| Compound | Symmetry | Method | Remark | Result | expt. |
|---|---|---|---|---|---|
| Ti$_{5}$N$_{4}$ | I4/m, tetragonal | DFT-r2SCAN | the magnetic order is undecided | largest atomic moment 0.15 μB; magnetisation 0.00 T; size of the spin polarisation at Fermi level 0.00 %; lead of parallel spins over the best other order -3 meV per magnetic atom | - |
| Ti5Sn | Cmmm | DFT-r2SCAN | - | largest atomic moment 0.98 μB; magnetisation 0.00 T; size of the spin polarisation at Fermi level 0.00 %; lead of parallel spins over the best other order -40 meV per magnetic atom | - |
| Ca$_{4}$IrO$_{6}$ | R$\bar{3}$c, rhombohedral | DFT-r2SCAN | the magnetic order is undecided | largest atomic moment 0.46 μB; magnetisation 0.08 T; lead of parallel spins over the best other order 4 meV per magnetic atom | ordered moment = 0.42 μB (for Ir, taking the moments' arrangement from a calculation, at 4 K, by neutron diffraction, on a powder) |
| Pb24NiSn7Te32 | R3m | r2SCAN+rVV10 | - | largest atomic moment 1.28 μB; magnetisation 0.00 T; lead of parallel spins over the best other order -4 meV per magnetic atom | - |
| Mn2In2O7 | Fd-3m | DFT-HSE06 | - | largest atomic moment 2.66 μB; magnetisation 0.61 T; lead of parallel spins over the best other order 16 meV per magnetic atom | - |
| Cu$_{2}$MnIn | Fm$\bar{3}$m, cubic | DFT-r2SCAN | - | largest atomic moment 3.98 μB; magnetisation 0.80 T; size of the spin polarisation at Fermi level 23 %; lead of parallel spins over the best other order 54 meV per magnetic atom | saturation magnetisation = 0.77 T (low temperature, T to 0 K) |
| Zr4CN | Imma | DFT-r2SCAN | the magnetic order is undecided | largest atomic moment 0.04 μB; magnetisation 0.05 T; size of the spin polarisation at Fermi level 34 %; lead of parallel spins over the best other order 4 meV per magnetic atom | - |
| Ba$_{12}$NiRu$_{3}$O$_{28}$ | P1, triclinic | DFT-r2SCAN | the magnetic order is undecided | largest atomic moment 0.63 μB; magnetisation 0.07 T; lead of parallel spins over the best other order 1 meV per magnetic atom | - |